Computed values

| formula | symmetry | method | remark | formation energy [eV per atom] | measured |
|---|---|---|---|---|---|
| Al4P2AsSb | I-42m | rVV10 | doubtful: it includes the strain energy of another functional's geometry | -0.5 | - |
| Ag₂Ba₄CoCuN₂ | I4/mmm | GGA-PBEsol | - | -0.3 | - |
| In2GaAsSb2 | P3m1 | WC | doubtful: it includes the strain energy of another functional's geometry | -0.1 | - |
| AgLiTe | F4̄3m | r²SCAN | - | -0.7 | - |
| LaSeSnY | R3m | HSE | doubtful: it includes the strain energy of another functional's geometry | -1.5 | - |
| layered LiO₂Rh | - | DFT-LDA | - | -1.6 | - |
| CGe₂Si₆Sn₃ | C2 | r²SCAN | - | 0.3 | - |
| Sr2AgAuNi2Si4 | C222 | DFT-LDA | doubtful: it includes the strain energy of another functional's geometry | -0.5 | - |
| KInP2S6 | Imm2 | r²SCAN | - | -0.6 | - |
| K₂Li₂P₂Sr | R3̄m | revTPSS | doubtful: it includes the strain energy of another functional's geometry | -0.7 | - |
| AsBa₄P₁₁ | P1 | DFT-LDA | doubtful: it includes the strain energy of another functional's geometry | -0.7 | - |
| molybdenum dinitride (MoN₂) | Fd3̄m | mBEEF | - | -0.2 | - |
| SnO2 | Cc | HSE | - | -1.3 | SnO2 (tetragonal, P42/mnm): formation enthalpy -581 kJ/mol (293 K) |
| MgS₆Ta₂ | Imm2 | HSE | - | -0.9 | - |
| Mo2SnP | Pmn21 | PET-MAD-S 1.6 (machine-learned potential) | - | -0.1 | - |
| rock-salt scandium phosphide | - | RPA@r²SCAN | - | -1.6 | formation enthalpy -343 kJ/mol (298 K, Knudsen effusion at 1767-2209 K) |